Cd2ZnSeTe2 in C222 was studied in PBEsol+D3(BJ) (remark: doubtful: the gap is so narrow that the bands may be crossed or inverted), where its calculated Eg equals 0.03 eV. When Al0.5In0.5P (alloy, F-43m) is measured, the smallest direct gap is 2.69 eV (film, 5 K). InAlP2 in P3m1 (-1.5% biaxial strain in the (0001) plane) was studied in N12, where its calculated Eg equals 1.54 eV.